Simulation summary

crystal & space group & system & functional & mean atomic volume [Å^3/atom] & experimental value \\
\hline
LiSc & P4/mmm, tetragonal & (3,3) superlattice & r²SCAN & 22.6 & - \\
Ag₂AuAs & Cmcm, orthorhombic & - & GGA-PBE & 21.0 & - \\
Sn₂Ge₂SSe₂Te & Pm, monoclinic & (2,2) superlattice & rev-vdW-DF2 & 26.4 & - \\
LiSbS₂ & P4/mmm, tetragonal & - & PBE+D3(BJ) & 19.3 & - \\
Ni₂Pt₂GeSi₃ & Pm, monoclinic & (1,1) superlattice & MACE-MPA-0 (machine-learned potential) & 14.1 & - \\
Li₄TiS₄ & I4̄2m, tetragonal & - & PBE+rVV10L & 20.2 & - \\
SiGeO4 & P-421m & 2 + 2 superlattice & GGA-PBE & 8.9 & - \\
Si2SnGe & Pmm2 & 1 + 1 superlattice & GFN1-xTB (tight binding) & 24.8 & - \\
AlN & - & - & WC & 10.5 & volume = 10.43 Å³/atom (diffraction) \\
NaNbO₃ & Amm2, orthorhombic & - & r²SCAN & 12.4 & NaNbO3 (Pbcm): volume = 11.88 Å³/atom (diffraction) \\
cubic SrZrO₃ & Pm3̄m, cubic & - & GGA-PBEsol & 14.1 & SrZrO3 (Pnma): volume = 13.79 Å³/atom (diffraction) \\
CuAu-ordered Ga₂SbAs & - & (1,1) superlattice & PBE+D4 & 25.8 & - \\
CdZnSSe & R3m, rhombohedral & - & AM05 & 24.3 & - \\
rhombohedral LaAlO3 & R-3c & - & SevenNet-0 (machine-learned potential) & 11.1 & volume = 11.05 Å³/atom (diffraction) \\
WMoSe4 & P-6m2 & - & PET-OMAD-S+D3(BJ) (machine-learned potential) & 18.8 & - \\
wurtzite AlSb & - & - & GGA-PBEsol & 29.3 & AlSb (F-43m): volume = 28.86 Å³/atom (diffraction) \\
TaNbO₄F₂ & Pmmm, orthorhombic & (3,3) superlattice & SevenNet-l3i5 (machine-learned potential) & 15.7 & - \\
Fe₂Sb₂PS & Pm, monoclinic & - & GGA-PBEsol & 16.0 & - \\
Zn2C2Co3Ni3 & R-3m & 1 + 1 superlattice & GGA-PBEsol & 10.1 & - \\
CsLuSeS & P2/m & 1 + 1 superlattice & BLYP & 32.0 & - \\
Li & Fm3̄m, cubic & - & r2SCAN+D4 & 20.1 & volume = 21.35 Å³/atom (diffraction) \\
Ba₃SrSb₂ & Immm, orthorhombic & - & MACE-MPA-0 (machine-learned potential) & 42.2 & - \\
CdAg & P-6m2 & 1 + 1 superlattice & PET-MAD-S 1.6 (machine-learned potential) & 18.9 & CdAg (Pm-3m): volume = 18.46 Å³/atom (diffraction) \\
Mo₂S₂TeSe & R3m, rhombohedral & (1,1) superlattice & PBE+D3(BJ) & 19.4 & - \\